Simulation summary

Experiment gives Nb (Im-3m) a volume of 18.56 Å³/atom (diffraction). We ran GFN1-xTB (tight binding) on Nb (niobium) (Im-3m) and found that its cell volume per atom is 19.1 Å3/atom. When NiAuAg6In4 intermetallic (Cm) ((010) in-plane biaxial strain of -2%) is calculated with DFT-PBEsol, the cell volume per atom is 17.3 Å3/atom. When LuScTaNbO8 (P2) is calculated with DFT-PBE, the cell volume per atom is 12.3 Å3/atom. When hafnium zirconium nitride (HfZr2N3) (P21/m) is calculated with PET-OMat-S (machine-learned potential), the cell volume per atom is 12.0 Å3/atom. We ran MACE-MPA-0 (machine-learned potential) on Lu3Sb5O12 (I-43m) and found that its cell volume per atom is 15.6 Å3/atom. When aluminum indium nitride (Al5InN6) (P31m) ((0001) in-plane biaxial strain of -3%) is calculated with PBEsol+D3(BJ), the cell volume per atom is 10.5 Å3/atom. When GeSb2S4 (I-4m2) is calculated with DFT-PBEsol, the cell volume per atom is 22.4 Å3/atom. We ran DFT (r2SCAN) on cobalt palladium silicide (Co3PdSi4) (R3) and found that its cell volume per atom is 11.4 Å3/atom. When magnesium zinc oxide (Mg6ZnO7) (R-3m) ([11-20] axis strained uniaxially by +1%) is calculated with DFT (r2SCAN), the cell volume per atom is 9.4 Å3/atom. We ran DFT (r2SCAN) on niobium tungsten vanadium oxide (Nb2WVO8) (Cmm2) and found that its cell volume per atom is 11.3 Å3/atom. We ran DFT-PBEsol on tantalum vanadium sulfide (Ta3VS10) (Pm) and found that its cell volume per atom is 26.4 Å3/atom. We ran DFT-PBE on zirconium titanium nickel silicide (Zr2TiNiSi4) (Pm) and found that its cell volume per atom is 15.6 Å3/atom. As measured, SiC (R3m) at ambient pressure has a volume of 10.33 Å³/atom (diffraction). When SiC (P63/mmc) (at 4 GPa) is calculated with r2SCAN+rVV10, the cell volume per atom is 13.4 Å3/atom. When MgSnN2 (magnesium tin nitride) (P-6m2) is calculated with PBE+D3(BJ), the cell volume per atom is 13.0 Å3/atom. Measurements on Sr2MgReO6 (I4/mmm) find a volume of 12.30 Å³/atom (diffraction). We ran DFT (LDA) on Sr2MgReO6 (Fm-3m) (remark: doubtful) and found that its cell volume per atom is 11.8 Å3/atom. We ran DFT-PBEsol on Pb5Se2Te3 (C2/m) ((001) in-plane biaxial strain of +0.5%) and found that its cell volume per atom is 31.7 Å3/atom.